DFT results

Task: estimate the HSE06+D3 result for HfTeHBr [Cm].
Answer: calculated bandgap energy 2.19 eV

Task: estimate the r2SCAN+D3(BJ) result for MgAg2SiS4 [I-42m].
Answer: conduction-band effective mass 0.26 mₑ

Q: What does GW (G0W0@r2SCAN) give for ZnCd4SSe4 [Imm2] ([100]–[010] shear strain: +1.5%)?
A: The calculated bandgap energy is 1.63 eV.

Q: What does PET-OMat-S (machine-learned potential) give for AgNi2Ga [P4/mmm]?
A: The lowest q = 0 optical phonon frequency ν_opt (minus sign if imaginary) is 103.7 cm-1.

Q: What does WC give for CeAu2Cd [Fm-3m]?
A: The density of electronic states g(E) within roughly 0.2 eV on either side of the Fermi level is 1.863 states/eV per atom, the Fermi-surface average of v_F is 2.160 10⁵ m/s, the spin polarization around the Fermi energy is 46.30 % and the maximum local spin moment is 0.478 Bohr magnetons.

Q: What does LDA give for beta-cobalt aluminide (+2% (111) biaxial strain) (remark: without LO-TO splitting)?
A: The maximum zone-center phonon frequency (no LO-TO splitting) is 361 cm-1.

When CuAlCl4 (Pna21) is measured, the volume is 25.06 Å³/atom (293 K, diffraction).
Q: What does LDA give for cuprous aluminum tetrachloride [I-4]?
A: The atomic volume is 21.8 Å3/atom.

Task: estimate the PBEsol result for Ir10CoNi [I4/mmm].
Answer: lowest q = 0 optical phonon frequency ν_opt (minus sign if imaginary) 81.36 cm-1

Q: What does HSE06 give for MnRh2Al [Fm-3m]?
A: The total magnetic moment per atom is 1.18 μB/atom.

Task: estimate the vdW-DF3-opt2 result for lead scandium niobate [R-3].
Answer: atomic volume 13.4 Å3/atom

Task: estimate the PBEsol result for Pb2CdS3 [Cmcm] (remark: doubtful).
Answer: mean electronic dielectric constant ε_∞ 14.86 and mean long-wavelength refractive index 3.855

Q: What does PBEsol give for Ga3SeS [P2/m]?
A: The calculated bandgap energy is 0.00 eV.

Q: What does r2SCAN-L give for Hg3Se2Te [P3m1]?
A: The atomic volume is 32.5 Å3/atom.

Task: estimate the r2SCAN result for CaHfPt2Sn [I-4m2] (remark: without LO-TO splitting).
Answer: maximum zone-center phonon frequency (no LO-TO splitting) 187 cm-1

Q: What does HSE06 give for B12SiC [R3m]?
A: The atomic volume is 7.9 Å3/atom.

Q: What does vdW-DF-cx give for CaCu2Zn2B [P4/mmm]?
A: The density of electronic states g(E) within roughly 0.2 eV on either side of the Fermi level is 0.251 states/eV per atom.

Q: What does PET-OMAD-S (machine-learned potential) give for AlVPd2 [P4/mmm]?
A: The ΔE_f is -0.52 eV per atom.

Q: What does r2SCAN+rVV10 give for Al7NP6 [I-4m2]?
A: The atomic volume is 18.6 Å3/atom.

Q: What does PBEsol give for HfZn7 [Fm-3m]?
A: The atomic volume is 15.4 Å3/atom.

Task: estimate the r2SCAN result for antiperovskite La3InO [Pm-3m].
Answer: atomic volume 26.3 Å3/atom

Q: What does BLYP give for Ga3BN3As [P3m1]?
A: The atomic volume is 12.9 Å3/atom.

Task: estimate the LDA result for Rb2SeBr4I2 [C2/m].
Answer: mean electronic dielectric constant ε_∞ 5.192 and mean long-wavelength refractive index 2.279

Task: estimate the PBEsol result for YGaN2 [P-4m2].
Answer: calculated bandgap energy 0.37 eV

Q: What does AM05 give for Ga7P2As2Sb3 [I-4m2] (remark: doubtful: it includes the strain energy of another functional's geometry)?
A: The ΔE_f is -0.22 eV per atom.